Calculated properties

HfPtSn intermetallic in F-43m, cubic by vdW-DF2 -> lattice constant a 6.541 Å [measured: a = 6.31 Å (diffraction)]
CeIn3 intermetallic in Pm-3m, cubic by HSEsol -> lattice constant a 4.667 Å [measured: a = 4.687 Å]
CsGeI3 in R3m, rhombohedral by r²SCAN+D4 -> lattice constant a 8.386 Å, lattice constant c 10.688 Å [measured: a = 8.358, c = 10.61 Å (293 K, diffraction)]
filled skutterudite LaRu4Sb12 by hybrid DFT (HSE06) -> lattice constant a 9.271 Å [measured: a = 9.273 Å]
KSbSe2 in P-1, triclinic by rVV10 -> lattice constant a 6.462 Å, lattice constant b 6.463 Å, lattice constant c 12.621 Å, cell angle α 98.74 degrees, cell angle β 98.49 degrees, cell angle γ 102.13 degrees
Na3Li(SO4)2·6H2O in R3c, rhombohedral by HSE06+D3 -> lattice constant a 8.332 Å, lattice constant c 29.844 Å [measured: a = 8.44, c = 30.19 Å]
lanthanum iron antimonide LaFe4Sb12 in Im-3, cubic by AM05 -> lattice constant a 9.037 Å [measured: a = 9.139 Å]
witherite (BaCO3) in Pnma by DFT (PBE) -> lattice constant a 6.577 Å, lattice constant b 5.349 Å, lattice constant c 8.949 Å [measured: a = 6.428, b = 5.316, c = 8.892 Å (diffraction, on the paper's own axes)]
Cu3SbSe3 in Pnma by PBE+D3 (remark: it relaxed far from the starting structure) -> lattice constant a 7.716 Å, lattice constant b 10.290 Å, lattice constant c 6.791 Å [measured: a = 7.987, b = 10.614, c = 6.837 Å (diffraction, on the paper's own axes)]
K2SO4 in Pnma by hybrid DFT (HSE06) -> lattice constant a 7.524 Å, lattice constant b 5.824 Å, lattice constant c 10.169 Å [measured: a = 7.422, b = 5.723, c = 9.998 Å (15 K, diffraction, on the paper's own axes)]
K2ZnSn2Se6 in P4/ncc by DFT (PBEsol) -> lattice constant a 8.158 Å, lattice constant c 19.465 Å [measured: a = 8.151, c = 19.57 Å (293 K, diffraction)]
β-GeS2 in P21/c, monoclinic by LAK -> lattice constant a 6.851 Å, lattice constant b 16.422 Å, lattice constant c 11.693 Å, cell angle β 91.21 degrees [measured: a = 6.695, b = 16.037, c = 11.423 Å (monoclinic layered, single crystal, 300 K, single-crystal X-ray diffraction, on the paper's own axes)]
β-AgI in P63mc by DFT (PBE) -> lattice constant a 4.685 Å, lattice constant c 7.662 Å [measured: a = 4.592, c = 7.51 Å (wurtzite)]
gallium tin selenide Ga4SnSe7 in Pc, monoclinic by revPBE+D3 (remark: D3 may have made this false) -> lattice constant a 7.572 Å, lattice constant b 6.607 Å, lattice constant c 12.933 Å, cell angle β 106.74 degrees [measured: a = 7.577, b = 6.666, c = 13.023 Å (293 K, X-ray diffraction, on the paper's own axes)]
alpha-PdSn2 by optB88-vdW -> lattice constant a 6.594 Å, lattice constant c 24.901 Å [measured: a = 6.491, c = 24.353 Å (diffraction)]
TlAgTe2 in I-4m2 by r²SCAN+D4 -> lattice constant a 3.535 Å, lattice constant c 18.787 Å [measured: a = 3.92, c = 15.22 Å (298 K)]